Nb14S5 [#62] was studied in r2SCAN, where its volume per atom equals 16.4 Å³/atom. When Nb14S5 (Pnma) is measured, the volume is 16.24 Å³/atom (diffraction).

KSbTe2 [#166] was studied in r2SCANh, where its calculated energy gap equals 1.32 eV.

Within HSEsol, dmitryivanovite (CaAl2O4) is found to have a volume per atom of 12.2 Å³/atom. As measured, CaAl2O4 (P21/c) has a volume of 12.73 Å³/atom (diffraction).

Nb18CrGa11 [#5] was studied in PBEsol, where its formation energy per atom equals -0.32 eV per atom.

Zn3(AsO4)2 [#14] was studied in HSE06, where its calculated min. direct gap equals 4.54 eV.

Ba12V4O19 [#12] was studied in r2SCAN, where its formation energy per atom equals -2.87 eV per atom.

Within r2SCAN+rVV10, TlAsTe2 [R3m] is found to have a B_0 of 38 GPa.

Within r2SCAN, NbSn [Pnma] is found to have a net spin moment of 0.00 μB per atom.

MgBe7Cd8Sn16P32 [#81] was studied in r2SCANh, where its calculated E_gap with SO coupling equals 1.66 eV, its mass per unit volume equals 4.43 g/cc and its energy above the convex hull of competing phases equals 29 meV/atom.

A neutral O vacancy in LaInTeO6 [P-31c] (O-rich) was studied in r2SCAN, where its formation energy equals 3.24 eV.

Zr2VAl3 [#166] was studied in r2SCAN, where its lowest E_f (antisite pair) equals 1.04 eV.

CaMn4O8 [#2] was studied in r2SCAN+U, where its net spin moment equals 0.00 μB per atom.